Simulation summary

At the RPBE level, TiCo2NiSi2 in Pmn21 shows a density of states within about 0.4 eV of the Fermi level of 0.795 states/eV per atom.

At the r²SCAN level, TiCoNiAl in P4mm shows a density of states within about 0.2 eV of the Fermi level of 0.419 states/eV per atom, a mean Fermi velocity of 4.432 10⁵ m/s, a spin polarisation near the Fermi level of 37.21 % and a largest spin moment on one atom of 1.347 μB.

According to optB88-vdW, VWMo2S8 in P-6m2 has a density of states within about 0.4 eV of the Fermi level of 0.163 states/eV per atom, a spin polarisation near the Fermi level of -18.70 % and a largest spin moment on one atom of 0.705 μB.

According to PBE+D3(BJ), SrHgPBr in Pmm2 (-1% uniaxial strain along [010]) has a longest distance from Br to its first shell of neighbours of 3.201 Å and a mean transverse strain of -0.015 %.

According to RPBE, ScAlN2 in C2/m (remark: doubtful: it includes the strain energy of another functional's geometry) has an energy of formation of -1.2 eV/atom.

At the revTPSS level, ZrGa in Pnma (remark: doubtful: it includes the strain energy of another functional's geometry) shows an energy of formation of -0.7 eV/atom.

According to CHGNet 0.3.0 (machine-learned potential), InGa2AlP4 in Pm (+0.5% (010) biaxial strain) has a volume of 22 Å³/atom.

According to PET-OMat-S (machine-learned potential), NiIrCo in P3m1 (shear strain of +3% between the [0001] and [11-20] directions) has an energy relative to the unstrained cell of 3.421 meV/atom and a shear stress of 2.944 GPa.

At the PBEsol level, hexagonal InGaO3 (3 GPa) shows a lattice constant a of 3.311 Å, a lattice constant c of 11.98 Å, a density of 6.793 g/cm³ and a mean distance to the nearest neighbour of 1.979 Å. As measured, InGaO3 (P63/mmc) at ambient pressure has a = 3.31, c = 12.039 Å (database record of J. Inorg. Nucl. Chem. 30).

At the PBEsol level, Ni2Zn2PAs in P4mm (remark: without LO-TO splitting) shows a top optical phonon of 277 cm-1.

According to PBEsol, Ta3VC4 in P21/m (-1% (001) biaxial strain) has a volume of 10 Å³/atom.

At the WC level, monoclinic NiP2 in C2/c (+1.6% (100) biaxial strain) (remark: doubtful: the k-points may have missed a band edge, or a crossing of bands) shows a theoretical band gap of 0.3 eV. Measurements on unstrained NiP2 (C2/c) find an optical gap of 0.73 eV (300 K, direct).

According to PBEsol, RhCo11 in Pmm2 (under biaxial strain of +4.5% in the (100) plane, other dimensions fixed) has a net moment of 1.6 μB/atom.

According to PBE, δ-Al3Pd2 in P-3m1 has a volume of 16 Å³/atom.

At the PBE level, Ag2O3 in Fdd2 shows a mean electron mass of 1.05 m_e.

According to PBE, BaSrTi2O6 in Fm-3m has a lattice constant a of 7.979 Å, a density of 5.449 g/cm³, a mean distance to the nearest neighbour of 2.160 Å, a shortest distance from Ba to its first shell of neighbours of 2.821 Å and a longest distance from Ba to its first shell of neighbours of 2.821 Å.

At the PBEsol level, Zr2CO in R-3m shows an energy of formation of -1.9 eV/atom.

At the PBE+D3(BJ) level, WMoS3Se in P3m1 (-1.5% (0001) biaxial strain) shows a strain normal to the (0001) plane of 0.527 %.

At the MACE-MPA-0 (machine-learned potential) level, Ga2B3N4As in Imm2 (remark: doubtful: it relaxed to a cell whose proportions differ from the given one's by over 8%; without LO-TO splitting) shows a top optical phonon of 913 cm-1.

According to r²SCAN, BaSrZrTiO6 in F-43m (under biaxial strain of +2% in the (001) plane, other dimensions fixed) has a mean distance to the nearest neighbour of 2.188 Å, a shortest distance from O to its first shell of neighbours of 1.969 Å and a longest distance from O to its first shell of neighbours of 2.129 Å.

At the TPSS level, PbBi in P-6m2 (remark: doubtful: it includes the strain energy of another functional's geometry) shows an energy of formation of 0.0 eV/atom.

At the PBEsol level, Ga3PAs2 in Cm (atomic ordering with Imm2 symmetry) shows a volume of 22 Å³/atom.

At the MS2 level, VTaC2 in P-6m2 shows an energy of formation of -0.3 eV/atom.

According to PET-OMat-S (machine-learned potential), NbWMo in I4mm has an energy of formation of -0.1 eV/atom.